Simulation summary

[r2SCAN meta-GGA] NbTaCo (Imma), on the lattice of NbTaV: magnetic moment per atom = 0.51 μ_B/atom
[LAK] L12 Pd3Ti, [111] axis strained uniaxially by -3%: E(ε) − E(0) = 12.08 meV atom⁻¹, stress along the uniaxial loading direction (positive for tension) = -8.200 GPa
[PET-MAD-S 1.6 (machine-learned potential)] RbSrH2F (P4/mmm): ΔEf = -1.51 eV/atom
[GFN1-xTB (tight binding)] 2H-WS2 (P63/mmc), -1% uniaxial strain along [1-100] (remark: doubtful: it relaxed to a cell whose proportions differ from the given one's by over 8%): calculated min. direct gap = 2.187 eV; vs measured: unstrained WS2 (P63/mmc): smallest direct gap = 1.97 eV (spectroscopic ellipsometry)
[EAM (force field)] Ag3Cu (I4/mmm): V/N = 16.0 Å3/atom
[DFT (PBEsol)] orthorhombic Hg2PbZnSeTe3 (Pmm2): V/N = 33.0 Å3/atom
[AM05] tetragonal Cu2LaSiAs (I4mm): V/N = 17.1 Å3/atom
[r2SCAN meta-GGA] monoclinic ZrMgNa2Se4 (P2/m) (remark: doubtful): static dielectric constant ε0 = 27.6